{"formula": "SnSe", "sg": "No. 139", "xc": "MACE-MPA-0 (machine-learned potential)", "volume [A^3/atom]": 30, "measured": "SnSe (Fm-3m): volume 27.27 Å³/atom (diffraction)"}
{"formula": "Sc4RhCu2Ga", "sg": "No. 166", "xc": "PET-OMat-S (machine-learned potential)", "bulk modulus B [GPa]": 94}